1. rhombohedral Al₃B₂As₄Sb in R3m, No. 160: DFT (LDA) (remark: doubtful: it includes the strain energy of another functional's geometry) E_form 0.06 eV per atom
2. cubic Ba₂LaSbO₆ in Fm3̄m, No. 225: SevenNet-l3i5+D3(BJ) (machine-learned potential) E_form -2.72 eV per atom
3. monoclinic InSbSTe₂ in C2/m, No. 12: optB88-vdW (remark: doubtful: it includes the strain energy of another functional's geometry) E_form -0.31 eV per atom
4. rhombohedral Cd₂Zn₂SeTe₃ in R3m, No. 160: PET-OMAD-S (machine-learned potential) E_form -0.40 eV per atom
5. monoclinic Ca₂PbBr₆ in C2/m, No. 12: HSE06+D3(BJ) E_form -2.02 eV per atom
6. L21 HfPd₂Sn: WC E_form -0.74 eV per atom
7. tetragonal Mg₂Y in I4/mmm, No. 139: DFT-PBEsol E_form -0.06 eV per atom [measured: Mg2Y (P63/mmc): formation enthalpy -36.01 kJ/mol (calorimetry)]
8. cubic TiPtCuAl in F4̄3m, No. 216: DFT (LDA) E_form -0.72 eV per atom